compound & space group & case & functional & remark & highest-frequency Γ mode without LO–TO splitting [cm^-1] & experiment \\
\hline
TiPd$_{7}$ & I4/mmm, tetragonal & under biaxial strain of +2.4% in the (100) plane, other dimensions fixed & PET-OMAD-S (machine-learned potential) & without LO-TO splitting & 208 & - \\
SrMgO$_{4}$ & C2, monoclinic & - & r2SCAN & without LO-TO splitting & 875 & - \\
GaIn$_{3}$As$_{4}$ & P-3m1, trigonal & sheared by +3% between the [1-100] and [0001] axes & PBEsol & without LO-TO splitting & 154 & - \\
elpasolite (dipotassium sodium aluminum hexafluoride) & - & - & PBEsol & without LO-TO splitting & 588 & highest zone-centre phonon 590 cm⁻¹ (infrared band) \\
sphalerite-type cadmium(II) telluride & - & +1.6% axial strain along [110] at fixed cross-section & LDA & without LO-TO splitting & 147 & unstrained CdTe (F-43m): highest zone-centre phonon 141 cm⁻¹ (Raman scattering) \\
Ba$_{2}$ZnWS$_{6}$ & Fm-3m, cubic & - & PET-MAD-S 1.6 (machine-learned potential) & without LO-TO splitting & 460 & - \\
Cs3RbTe2 & P-4m2 & +1.5% biaxial strain in the (001) plane, other dimensions held & PBEsol & without LO-TO splitting & 75 & - \\
ordered Rb0.5K1.5NaAs & P3m1 & - & PBEsol & without LO-TO splitting & 160 & - \\
InGa$_{2}$Al$_{3}$Sb$_{6}$ & P3m1, trigonal & (11-20) biaxial strain, ε = -2% & r2SCAN & without LO-TO splitting & 340 & - \\
V$_{6}$SiAs & Pm-3, cubic & - & PET-MAD-S 1.6 (machine-learned potential) & without LO-TO splitting & 362 & - \\
Al$_{5}$Sb$_{3}$As$_{2}$ & Cm, monoclinic & (001) biaxial strain, ε = +2.25% & SevenNet-0 (machine-learned potential) & without LO-TO splitting & 304 & - \\
Ti3W2Zn & Cmmm & - & MACE-MPA-0 (machine-learned potential) & without LO-TO splitting & 191 & - \\
PbCdSe$_{2}$ & R3m, rhombohedral & - & PBEsol & without LO-TO splitting & 184 & - \\
Au$_{2}$CdSiSe$_{3}$Te & Cm, monoclinic & - & PBEsol & without LO-TO splitting & 387 & - \\
B$_{4}$AlSb$_{3}$As$_{2}$ & Imm2, orthorhombic & uniaxially strained by +1.5% along [001] & r2SCAN & without LO-TO splitting & 605 & - \\
HgZnS$_{2}$ & Pna2$_{1}$, orthorhombic & (001) biaxial strain, ε = +2% & HSE06 & without LO-TO splitting & 313 & - \\